## Li2H2OTe in Pm
PBEsol results
unit cell dimension a: 4.003 Å
unit-cell parameter b: 4.104 Å
lattice parameter c: 4.762 Å
density: 3.385 g/cm3
average nearest-neighbor distance: 1.575 Å
lattice angle β of the conventional cell: 90.14 °

## NbZr2HfO8 in Pmm2, #25, +2.4% (001) biaxial strain
PBE results
unit cell dimension a: 3.686 Å
unit-cell parameter b: 3.686 Å
lattice parameter c: 10.33 Å
density: 6.883 g/cm3
average nearest-neighbor distance: 2.090 Å
smallest first-neighbour distance of oxygen: 2.071 Å

## ordered SrZr0.5Ti0.5O3 in Fm-3m, #225, -1% (111) biaxial strain
r2SCAN results
unit cell dimension a: 8.026 Å
density: 5.272 g/cm3
average nearest-neighbor distance: 2.134 Å
smallest first-neighbour distance of oxygen: 1.948 Å
largest O–ligand distance in the first coordination shell: 2.065 Å
strain component in the direction normal to (111): 0.793 %

## GaBaGeH in P3m1, #156, +3% (11-20) biaxial strain
PBE results
unit cell dimension a: 4.461 Å
lattice parameter c: 5.387 Å
density: 5.128 g/cm3
strain component in the direction normal to (11-20): -1.114 %
measured: unstrained GaBaGeH (P3m1): a = 4.334, c = 5.189 Å (diffraction)

## Li16TaNbP8O in R3
PBEsol results
unit cell dimension a: 7.012 Å
lattice parameter c: 29.84 Å
density: 2.543 g/cm3
average nearest-neighbor distance: 2.335 Å
smallest first-neighbour distance of niobium: 2.355 Å
largest Nb–ligand distance in the first coordination shell: 2.365 Å

## Fe8CoBe3O16 in P-4m2, #115
PBE+U results
unit cell dimension a: 5.815 Å
lattice parameter c: 8.237 Å

## lead metastannate in I4/m, #87, -1% (001) biaxial strain
PBEsol results
unit cell dimension a: 13.06 Å
lattice parameter c: 3.937 Å
density: 7.394 g/cm3
average nearest-neighbor distance: 2.039 Å
smallest first-neighbour distance of tin: 1.957 Å
largest Sn–ligand distance in the first coordination shell: 2.187 Å
measured: unstrained PbSnO3 (phase not stated): density = 8.1 g/cm³

## RhLaGe3 in I4mm, #107, +1.5% (110) biaxial strain
r2SCAN results
unit cell dimension a: 4.444 Å
lattice parameter c: 10.23 Å
density: 7.560 g/cm3
average nearest-neighbor distance: 2.593 Å
smallest first-neighbour distance of lanthanum: 3.195 Å
largest La–ligand distance in the first coordination shell: 3.588 Å
measured: unstrained RhLaGe3 (body-centred tetragonal, non-centrosymmetric, I4mm): a = 4.419, c = 10.049 Å (300 K, powder XRD)

## GaB3P4 in P-43m, #215, P-43m atomic arrangement
PBEsol results
unit cell dimension a: 4.762 Å
density: 3.476 g/cm3
average nearest-neighbor distance: 2.041 Å

## ordered W0.5Mo0.5O3 in P21/m, #11, +1% (001) biaxial strain
rev-vdW-DF2 results
unit cell dimension a: 3.879 Å
unit-cell parameter b: 3.775 Å
lattice parameter c: 13.99 Å
density: 6.093 g/cm3
average nearest-neighbor distance: 1.790 Å
smallest first-neighbour distance of oxygen: 1.684 Å

## GaAlN2 in P3m1, -1% biaxial strain in the (0001) plane
PBEsol results
unit cell dimension a: 3.116 Å
lattice parameter c: 5.127 Å
density: 4.804 g/cm3
average nearest-neighbor distance: 1.902 Å
smallest first-neighbour distance of aluminum: 1.894 Å
largest Al–ligand distance in the first coordination shell: 1.895 Å

## cupric oxide in P42/mmc, #131, 6 GPa
PBE results
unit cell dimension a: 2.890 Å
lattice parameter c: 5.149 Å
density: 6.141 g/cm3
average nearest-neighbor distance: 1.935 Å
smallest first-neighbour distance of copper: 1.935 Å
largest Cu–ligand distance in the first coordination shell: 1.935 Å
measured: CuO (monoclinic, C2/c) at ambient pressure: density = 6.4 g/cm³ (298 K)

## TiPbLi2O4 in I-4m2, #119
PBE results
unit cell dimension a: 4.116 Å
lattice parameter c: 12.00 Å
density: 5.438 g/cm3
average nearest-neighbor distance: 2.088 Å

## MoReS2Se2 in P3m1
PBE+D3(BJ) results
unit cell dimension a: 3.168 Å
lattice parameter c: 24.87 Å
density: 7.748 g/cm3
average nearest-neighbor distance: 2.452 Å

## WTaS2Se2, atomically thin sheet, uniaxial strain of -0.8% in the sheet plane, transverse to the shortest primitive vector
PBEsol results
unit cell dimension a: 3.301 Å
unit-cell parameter b: 5.658 Å
average nearest-neighbor distance: 2.451 Å
vertical distance between the top and bottom atoms: 3.442 Å
smallest first-neighbour distance of tungsten: 2.391 Å
largest W–ligand distance in the first coordination shell: 2.545 Å

## ordered Ba0.5Sr0.5ZrO3 in P4/mmm, #123
PBEsol results
unit cell dimension a: 5.887 Å
lattice parameter c: 4.161 Å
density: 5.797 g/cm3
average nearest-neighbor distance: 2.252 Å